AgAu3Ga4O8 (R-3m) by PBEsol -> shear modulus (Hill average) 57.95 GPa, Young's modulus (Hill average) 156.0 GPa, elastic constant C11 252.6 GPa, elastic constant C12 98.03 GPa, elastic constant C13 103.8 GPa, elastic constant C33 452.8 GPa
C4F12O5Sb2 (C2/c), at 1 GPa by rVV10 -> volume 13 Å³ per atom [observed: C4F12O5Sb2 (C2/c) at ambient pressure: volume = 14.76 Å³/atom (diffraction)]
H3PO4 (Cm), at 2 GPa by r²SCAN+D3(BJ) (remark: doubtful) -> hole mass (harmonic mean over directions) 2.684 m_e
C3S8 (P-1), at 2 GPa by HSE06+D3(BJ) -> theoretical smallest direct gap 2.443 eV
MoSe6V2 (P-1), ordered, space group C2/m by PBEsol+DMFT -> largest lasting moment of a d shell in the paramagnet 0.196 μB, largest instantaneous moment of a d shell 1.826 μB, mass enhancement of the quasiparticles 1.200
MoN4Na2Si (I-4), biaxially strained by +4.5% in the (001) plane by HSE06 -> volume 14 Å³ per atom
CdLi2Mg (F-43m) by PBEsol (remark: without LO-TO splitting) -> top optical phonon 337 cm⁻¹
CdO (Fm-3m) by vdW-DF2 -> bulk modulus 112 GPa [observed: bulk modulus = 140 GPa]
MgCd5S5Se (P3m1) by r2SCAN -> density 4.470 g/cm³, mean distance to the nearest neighbour 2.533 Å, lattice constant a 4.165 Å, lattice constant c 20.42 Å, mean distance from the Cd site to its 4 nearest neighbours 2.565 Å
BrF2I3Na2 (I4mm) by PBEsol -> volume 28 Å³ per atom
BiS3Sb3Te3 (Pm) by rev-vdW-DF2 -> volume 30 Å³ per atom
PbSiTa4V6 (P-3m1) by r2SCAN -> density 11.27 g/cm³, mean distance to the nearest neighbour 2.606 Å, lattice constant a 5.020 Å, lattice constant c 8.541 Å, mean distance from the Pb site to its 12 nearest neighbours 2.830 Å
Ni2S (Cmcm) by r²SCAN+rVV10 -> density of states within about 0.2 eV of the Fermi level 0.913 states/eV per atom
Mg2Mn2S3Se (R3m) by PET-OMat-S (machine-learned potential) (remark: not the ground state) -> lowest optical phonon at the zone centre (negative if imaginary) 41.83 cm⁻¹
CdMgS4Zn2 (I-42m), biaxially strained by +0.75% in the (001) plane by HSE06 -> theoretical smallest direct gap 3.167 eV, hole mass (harmonic mean over directions) 0.477 m_e, energy relative to the unstrained cell 0.470 meV/atom, mean in-plane stress, positive in tension 0.520 GPa
BiPTl2 (I-42d) by r²SCAN+rVV10 (remark: doubtful: it includes the strain energy of another functional's geometry) -> energy of formation 0.2 eV per atom
GdGe2Ni2 (I4/mmm) by r2SCAN -> density of states within about 0.2 eV of the Fermi level 0.643 states/eV per atom, spin polarisation near the Fermi level -19.33 %, largest spin moment on one atom 6.835 μB
AlAs2In3Sb2 (Pmm2) by PBEsol -> lattice constant a 4.378 Å, lattice constant b 4.403 Å, lattice constant c 12.41 Å, density 5.310 g/cm³, mean distance to the nearest neighbour 2.657 Å
Cu4GaMg3 (I4/mmm) by LDA -> energy of formation -0.1 eV per atom
Ge2IrPtSi2 (R-3m), biaxially strained by +2.4% in the (0001) plane by TM -> density of states within about 0.2 eV of the Fermi level 0.243 states/eV per atom
La2PdNiSb2 (P-6m2) by HSE06 -> theoretical band gap 0.0 eV
Co2Si2V (I4/mmm) by PET-OMat-S (machine-learned potential) -> volume 13 Å³ per atom
NbNiSi3 (Cmmm) by r2SCAN -> volume 14 Å³ per atom
Al2Bi2Se5 (P-3m1), on the lattice of In2Bi2Se5 by HSE06 -> theoretical band gap 0.0 eV